Simulation summary

When K3NbTe3Se in Pnma is calculated with HSE, the calculated energy band gap is 1.99 eV.
We ran r²SCAN on SrGa2H2 in P-3m1 and found that its calculated energy band gap is 0.00 eV.
We ran HSE on NH4GaF4 in I-4c2 and found that its calculated energy band gap is 8.03 eV.
We ran HSE on RaBaPb in Pnma and found that its calculated energy band gap is 0.19 eV.
When PbZrO3 in Amm2 is calculated with HSE, the calculated energy band gap is 3.69 eV.
When LiPdCuH2 in R3m is calculated with r²SCAN, the calculated energy band gap is 0.00 eV.
When K2RhInH6 in R3m is calculated with HSE, the calculated energy band gap is 2.33 eV.
When PtGeS in Pca21 is calculated with HSE, the calculated energy band gap is 1.44 eV.
When Ti2Tc3CoGe2 in P-4m2 is calculated with r²SCAN, the calculated energy band gap is 0.00 eV.
When Cs2MgH4 in Pnma is calculated with DD-r2SCANH with spin-orbit coupling, the calculated energy band gap is 6.44 eV.
We ran vdW-DF3-opt2 on LuTeCl in Pmmn and found that its calculated energy band gap is 0.99 eV.
We ran r²SCAN on InHfNbN4 in Ima2 and found that its calculated energy band gap is 1.20 eV.
We ran r2SCAN+rVV10 on CsSc5Te8 in C2/m (non-spin-polarized) and found that its calculated energy band gap is 0.59 eV.
We ran GGA-PBEsol on LiMg4Sn2 in P4/mmm and found that its calculated energy band gap is 0.00 eV.
When CrVO4-type GaPO4 in Cmcm is calculated with HSE, the calculated energy band gap is 5.33 eV. Measurements on GaPO4 (P3121) find a band gap of 7.1 eV.
We ran r2SCAN+rVV10 on Ca2BCF3 in Pcca and found that its calculated energy band gap is 1.29 eV.
We ran r2SCAN+rVV10 on NaAlPo2 in I4/mcm and found that its calculated energy band gap is 1.24 eV.
We ran HSE on SrHf(BO3)2 in R-3 and found that its calculated energy band gap is 7.09 eV.
When Na2SnO2 in C2/c is calculated with DD-RSH-CAM with spin-orbit coupling, the calculated energy band gap is 3.57 eV.
When SbBr3 in R3c is calculated with HSE, the calculated energy band gap is 2.97 eV.
When MgBe2As2 in P-3m1 is calculated with HSE06+D3, the calculated energy band gap is 0.92 eV.
When AcNbO3 in Imma is calculated with GGA-PBEsol, the calculated energy band gap is 0.00 eV.
We ran GGA-PBEsol on ScMgP8 in C2 and found that its calculated energy band gap is 0.00 eV.
We ran HSE on Sc3Ta3O2Se10 in P-1 and found that its calculated energy band gap is 0.97 eV.